Calculated properties

With r²SCAN, we obtain for monoclinic barium bismuthate in #12 (at a pressure of 12 GPa) a mean atomic volume of 15.2 Å3/atom. As measured, BaBiO3 (C2/m) at ambient pressure has a volume of 16.51 Å³/atom (diffraction).
With HSE06, we obtain for BiInRb$_{2}$I$_{6}$ in #225 a lattice constant a of 12.60 Å, a D$_{calc}$ of 4.176 g cm⁻³ and an average nearest-neighbour interatomic distance of 3.361 Å.